rock-salt TiC in Fm-3m, +3% biaxial strain in the (111) plane | DFT (PBE) | atomic volume 10.6 A^3/atom; vs observed: unstrained TiC (Fm-3m): volume = 10.13 Å³/atom (diffraction)
nickel(IV) oxide in R-3m | PET-OMat-S+D3(BJ) (machine-learned potential) | atomic volume 10.6 A^3/atom
CoCuSi4 in R-3m, under 2 GPa | PET-OMAD-S (machine-learned potential) | atomic volume 13.2 A^3/atom
LiCoPO4 in Pnma | rev-vdW-DF2 | atomic volume 9.8 A^3/atom; vs observed: volume = 10.12 Å³/atom (298 K, diffraction)
elemental gallium-III | DFT-LDA | atomic volume 17.0 A^3/atom; vs observed: Ga (Cmcm): volume = 18.63 Å³/atom (220 K, diffraction)
C2NbTa in P-6m2 | DFT-LDA | atomic volume 12.7 A^3/atom
CdPbSnTe3 in Cm | PET-OMat-S (machine-learned potential) | atomic volume 32.8 A^3/atom
HfTi3O8 in C2/m, +2% biaxial strain in the (100) plane | PET-OMAD-S (machine-learned potential) | atomic volume 11.0 A^3/atom
carbon in Ia-3 | DFT (PBEsol) | atomic volume 5.5 A^3/atom; vs observed: C (Fd-3m): volume = 5.67 Å³/atom (303 K, diffraction)
hcp Co in P63/mmc | MACE-MPA-0 (machine-learned potential) | atomic volume 10.9 A^3/atom; vs observed: volume = 11.07 Å³/atom (diffraction)
Al2AsP in P3m1, -4.5% isotropic strain within the (11-20) plane | SevenNet-0 (machine-learned potential) | atomic volume 21.1 A^3/atom
As2MgS6Ti in R3 | DFT (PBEsol) | atomic volume 20.6 A^3/atom
BHf6SiSn in P-6 | revPBE | atomic volume 19.4 A^3/atom
MnPtNi2 in C2/m | DFT (PBE) | atomic volume 12.9 A^3/atom
CaCu5-type Cu5Y in P6/mmm, -1.5% isotropic strain within the (0001) plane | DFT-LDA | atomic volume 13.6 A^3/atom; vs observed: unstrained Cu5Y (P6/mmm): volume = 14.76 Å³/atom (diffraction)
O2PbSn in R3m, -3% isotropic strain within the (0001) plane | PET-MAD-S 1.6 (machine-learned potential) | atomic volume 17.8 A^3/atom